Compound; Symmetry; Case; Method; Remark; Result; experiment
InGa2AlP4 (indium gallium aluminum phosphide); R3m; on the lattice of InGa2AlAs4; PBE; -; "average nearest-neighbor distance ⟨d_NN⟩ 2.499 Å; mean bond length between the P site and its 4 nearest neighbours 2.538 Å"; -
TiTaNbAl9 intermetallic; Fmm2; -; WC; doubtful: it includes the strain energy of another functional's geometry; formation energy from the elements -0.4 eV/atom; -
ReSSe; P-3m1; -; optB88-vdW; without LO-TO splitting; maximum zone-center phonon frequency (no LO-TO splitting) 376 1/cm; -
NbPBr; P-6m2; on the lattice of NbPCl; r2SCAN; -; calculated bandgap energy 0.0 eV; -
CoAgCu2 intermetallic; Pmm2; -; EAM (force field); -; cell volume per atom 13 A^3/atom; -
trigonal Se; P3221; -1% biaxial strain in the (0001) plane; HSE06@PBE; -; calculated bandgap energy 0.9 eV; unstrained Se (P3121): band gap 1.8 eV (0 K)
WMo3Se8; P-6m2; -; MS2; -; calculated direct gap E_g,dir 1.146 eV; -
HgIn intermetallic; R-3m; -; r2SCAN; doubtful: the k-mesh, or the interpolation on it, may be too coarse; "unit-cell parameter a 3.688 Å; unit-cell edge length c 13.07 Å; density 10.21 g/cm^3; average nearest-neighbor distance ⟨d_NN⟩ 3.046 Å; minimum first-shell coordination distance d_min of Hg 3.046 Å; d_max from Hg to its first coordination shell 3.046 Å"; a = 3.592, c = 13.072 Å (diffraction)
K2NaAsCl6; Fm-3m; at 4 GPa; PET-MAD-S 1.6+D3(BJ) (machine-learned potential); -; cell volume per atom 24 A^3/atom; -
Sn2Si6C7Ge; P3m1; -1% biaxial strain in the (0001) plane; PBEsol; -; strain perpendicular to the (0001) plane 3.119 %; -
PtCo11 intermetallic; Pmm2; at 10 GPa; PBEsol; -; "unit-cell parameter a 2.484 Å; unit-cell parameter b 11.86 Å; unit-cell edge length c 4.249 Å; density 11.19 g/cm^3; average nearest-neighbor distance ⟨d_NN⟩ 2.396 Å; mean bond length between the Pt site and its 12 nearest neighbours 2.498 Å"; -
RbNaH2O2; Pm; +2% biaxial strain in the (001) plane; GW (G0W0@PBE); -; calculated direct gap E_g,dir 5.219 eV; -
W3CrP8 (tungsten chromium phosphide); Cm; -; PBE; -; calculated E_g sampled on the k-grid (possibly larger than the full-zone gap, set to 0 when less than 0.1 eV) 0.00 eV; -
In7AlAs8 (indium aluminum arsenide); Pmm2; +1.5% biaxial strain in the (001) plane; WC; -; cell volume per atom 28 A^3/atom; -
Al2PAs; R3m; -; PET-OMAD-S (machine-learned potential); -; energy relative to the P-4m2 ordering 1.521 meV/atom; -
TaNb2W4Al intermetallic; P4/mmm; -; PBE; -; lowest zone-centre optic mode frequency (negative when imaginary) 98.10 1/cm; -
Mo3S4Se2; -; isolated sheet, +0.5% biaxial strain in its plane; PBE; -; calculated bandgap energy 1.7 eV; -
InBAsSb; R3m; -; PET-OMAD-S (machine-learned potential); -; cell volume per atom 23 A^3/atom; -
pyrochlore Y2Mn2O7; -; -; PBEsol; -; "harmonic mean of the directional hole effective masses 1.965 m₀; maximum site-projected spin moment 2.482 μ_B"; -
Rh; Fm-3m; -; PBEsol; -; "elastic stiffness constant C44 214.2 GPa; Voigt-Reuss-Hill Poisson ratio ν_VRH 0.253; longitudinal sound speed in the polycrystalline material 6.485 km/s; polycrystalline shear wave velocity 3.730 km/s; θ_D from elastic constants 518.7 K"; C44 184 GPa (single crystal), Poisson's ratio 0.26 (fcc, 293 K), longitudinal speed of sound 6194 m/s, or 6.194 km/s (fcc), transverse speed of sound 3470 m/s, Debye temperature 480 K (compiled low-temperature limit)
BiSb3Se6; -; isolated sheet; PBE; -; electron affinity (EA) 5.0 eV; -
D022 hafnium trialuminide; -; -; MACE-MPA-0 (machine-learned potential); -; formation energy from the elements -0.4 eV/atom; -
RhIr5Al6 intermetallic; P4/mmm; -; LDA; doubtful; electronic density of states near the Fermi level (within about 0.4 eV) 0.249 states/eV per atom; -
spinel sodium tungstate; -; +0.8% biaxial strain in the (001) plane; HSE06@PBE; -; calculated direct gap E_g,dir 6.440 eV; -
In2PSb; Cm; -; LDA; -; "unit-cell parameter a 6.192 Å; unit-cell parameter b 5.526 Å; unit-cell edge length c 6.189 Å; density 6.880 g/cm^3; average nearest-neighbor distance ⟨d_NN⟩ 2.672 Å; conventional-cell β 119.4 °"; -
trigonal lithium hexafluorozirconate; -; +0.5% biaxial strain in the (0001) plane; CHGNet 0.3.0 (machine-learned potential); -; cell volume per atom 12 A^3/atom; unstrained Li2ZrF6 (P-31m): volume 11.09 Å³/atom (diffraction)
Ge7C; Amm2; -; PET-MAD-S 1.6 (machine-learned potential); -; "Voigt–Reuss–Hill shear modulus 41.55 GPa; Young's modulus (Voigt–Reuss–Hill average) 104.2 GPa; Voigt-Reuss-Hill Poisson ratio ν_VRH 0.255; Vickers hardness (empirical model) 6.274 GPa; longitudinal sound speed in the polycrystalline material 4.949 km/s; polycrystalline shear wave velocity 2.840 km/s"; -
Cs4InVP4 (cesium indium vanadium phosphide); I222; +4.5% shear strain between [010] and [100]; PBE; -; "average nearest-neighbor distance ⟨d_NN⟩ 2.791 Å; minimum first-shell coordination distance d_min of P 2.317 Å; d_max from P to its first coordination shell 2.604 Å"; -
Ga5AlAs6; C222; +1% biaxial strain in the (001) plane; GFN1-xTB (tight binding); -; cell volume per atom 24 A^3/atom; -
RuNbTe4 (ruthenium niobium telluride); -; isolated sheet; PBE; -; electronic density of states near the Fermi level (within about 0.2 eV) 0.236 states/eV per atom; -
Pb2ZrTiO6; P4mm; -1% uniaxial strain along [110]; PBE; -; calculated bandgap energy 1.8 eV; -
TaMo5N6 (tantalum molybdenum nitride); C2/m; -; MACE-MPA-0 (machine-learned potential); -; "Voigt–Reuss–Hill shear modulus 191.8 GPa; Young's modulus (Voigt–Reuss–Hill average) 496.5 GPa"; -